Calculated properties

cubic perovskite strontium titanate, -1.5% biaxial strain in the (111) plane | r²SCAN | atomic volume 11.7 Å³ per atom; vs experiment: unstrained SrTiO3 (Pm-3m): volume 11.91 Å³/atom (diffraction)
Hf4P2TeSe3Cl2, sheet | r²SCAN (remark: doubtful) | electron affinity 4.85 eV
InGa3N4 in P6_3mc, +2.25% shear strain between [1-100] and [0001] | r²SCAN | ΔE vs. the undeformed cell 1.608 meV/atom | τ 1.856 GPa
Cs2K3CuO2Te in P-4m2 | MACE-MPA-0 (machine-learned potential) | Hill shear modulus 8.67 GPa | modulus of elasticity (Hill average) 22.74 GPa | elastic stiffness coefficient c11 32.43 GPa | elastic stiffness coefficient c12 10.93 GPa | elastic stiffness coefficient c13 13.62 GPa | elastic stiffness coefficient c33 42.43 GPa